{"compound": "Nb3Ta3As3Sb2P", "space_group": "C2, #5", "system": "under biaxial strain of -2.25% in the (001) plane, other dimensions fixed", "method": "r2SCAN+SOC", "strain energy per atom [meV/atom]": 25.42, "average of the two in-plane principal stresses (tension taken as positive) [GPa]": -10.40}
{"compound": "GaZn2PdBa", "space_group": "Imm2, #44", "system": "under 2 GPa", "method": "BEEF-vdW", "DOS within ~0.2 eV of EF [states/eV per atom]": 0.532}
{"compound": "Si2CGe", "space_group": "I-42d, #122", "method": "DFT (r2SCAN)", "E_f [eV atom⁻¹]": 0.10}
{"compound": "Ge2SiC", "space_group": "Pmm2", "system": "+1.5% biaxial strain in the (001) plane", "method": "DFT (r2SCAN)", "DOS within ~0.2 eV of EF [states/eV per atom]": 0.199, "average vF [10⁵ m/s]": 9.264, "Drude plasma energy ħω_p averaged over directions [eV]": 5.604, "product of resistivity and electron mean free path, averaged over directions [10⁻¹⁶ Ω m²]": 16.09}
{"compound": "In2AlAs3", "space_group": "P3m1", "method": "DFT (r2SCAN)", "minimum optical phonon frequency ω_min at the Γ point (imaginary modes negative) [cm-1]": 41.88, "average κL at room temperature [W/m·K]": 19.75, "lattice thermal conductivity κ⊥ (normal to c) at room temperature [W/m·K]": 21.54, "κph ∥ c at room temperature [W/m·K]": 16.15, "average κL at room temperature (isotopically pure) [W/m·K]": 19.77}
{"compound": "ZrLiNaF6", "space_group": "P312, #149", "method": "r2SCAN+rVV10", "E_f [eV atom⁻¹]": -3.65}
{"compound": "Ti3S5Se", "space_group": "Cm, #8", "method": "rVV10", "DOS within ~0.2 eV of EF [states/eV per atom]": 0.179, "Hill-averaged shear modulus GH [GPa]": 25.67, "aggregate Young's modulus Y (VRH) [GPa]": 63.64, "ν_VRH": 0.240}
{"compound": "Cu2La6SiGeSe14", "space_group": "P3, #143", "method": "hybrid DFT (HSE06)", "calculated density [g/cm^3]": 5.842, "nearest-neighbor distance averaged over all atoms [Å]": 2.508, "unit cell dimension a [Å]": 10.77, "c-axis length [Å]": 6.132, "average distance d_avg from Si to the 4 nearest atoms [Å]": 2.275, "average distance d_avg from Ge to the 4 nearest atoms [Å]": 2.356}
{"compound": "BaB2GeO6", "space_group": "R-3", "system": "-0.75% uniaxial strain along [0001]", "method": "DD-RSH-CAM", "calculated band gap [eV]": 8.55}
{"compound": "Ti4CP2N", "space_group": "P-3m1", "method": "DFT (PBEsol)", "volume [Å^3/atom]": 12.0}
{"compound": "YAuC2", "space_group": "Amm2", "method": "SCAN+rVV10", "remark": "doubtful: it includes the strain energy of another functional's geometry", "E_f [eV atom⁻¹]": 0.11}
{"compound": "MgSn2Zn4O7", "space_group": "R3m", "method": "DFT (r2SCAN)", "calculated density [g/cm^3]": 5.660, "nearest-neighbor distance averaged over all atoms [Å]": 2.010, "unit cell dimension a [Å]": 3.249, "c-axis length [Å]": 61.16, "average Sn-site bond length (4 nearest neighbors) [Å]": 2.311}
{"compound": "NaBaSeF", "space_group": "P4/nmm", "method": "DFT (r2SCAN)", "minimum optical phonon frequency ω_min at the Γ point (imaginary modes negative) [cm-1]": 62.75, "mean electronic dielectric constant ε∞": 3.721, "polarization-averaged long-wavelength refractive index": 1.929}
{"compound": "ZnLiPO4", "space_group": "I-4, #82", "system": "-1% uniaxial strain parallel to [100]", "method": "DFT (r2SCAN)", "volume [Å^3/atom]": 11.7, "experiment": "unstrained ZnLiPO4 (Cc): volume 11.97 Å³/atom (diffraction)"}
{"compound": "CuCs5SbAs", "space_group": "R3m, #160", "method": "rev-vdW-DF2", "remark": "without LO-TO splitting", "highest optical phonon frequency at Γ [cm-1]": 244}
{"compound": "Cd3Hg2S4Se", "space_group": "R3m, #160", "method": "Stillinger-Weber (force field)", "remark": "without LO-TO splitting", "highest optical phonon frequency at Γ [cm-1]": 375}
{"compound": "lithium niobate-type FeTiO3", "method": "hybrid DFT (HSE06)", "net magnetization [Bohr magnetons per atom]": 0.00}
{"compound": "Al4GaPAs4", "space_group": "R3m", "method": "BEEF-vdW", "effective mass of electrons [m_e]": 0.11}
{"compound": "V2CuO6", "space_group": "P-1, #2", "method": "PBEsol+DMFT", "long-time d-shell moment in the paramagnet (maximum over sites) [μB]": 0.773, "maximum short-time (τ = 0) d-shell moment [μB]": 1.446}
{"compound": "Fe3MoSi2", "space_group": "P4/mmm, #123", "system": "-0.8% uniaxial strain parallel to [001]", "method": "DFT (r2SCAN)", "mean ε_trans [%]": 0.237}
{"compound": "In2STeSe", "space_group": "Cc, #9", "method": "DFT (r2SCAN)", "calculated density [g/cm^3]": 4.934, "nearest-neighbor distance averaged over all atoms [Å]": 2.539, "unit cell dimension a [Å]": 7.324, "unit cell dimension b [Å]": 12.45, "c-axis length [Å]": 7.323, "lattice angle β of the conventional cell [deg]": 109.2}
{"compound": "PtCuAg2", "space_group": "P4mm", "method": "EAM (force field)", "remark": "doubtful: it relaxed to a cell whose proportions differ from the given one's by over 8%", "minimum optical phonon frequency ω_min at the Γ point (imaginary modes negative) [cm-1]": 74.74}
{"compound": "In2La4O", "space_group": "I4/mmm, #139", "method": "HSE03", "DOS within ~0.2 eV of EF [states/eV per atom]": 0.519}
{"compound": "TiZrSi", "space_group": "I4/mmm, #139", "method": "DFT (PBEsol)", "product of resistivity and electron mean free path, averaged over directions [10⁻¹⁶ Ω m²]": 11.15, "bulk resistivity × MFP, basal plane [10⁻¹⁶ Ω m²]": 11.21, "bulk resistivity × MFP, c direction [10⁻¹⁶ Ω m²]": 11.03, "relative energy vs. the P-62m polymorph [meV/atom]": 25.40, "ν_VRH": 0.288}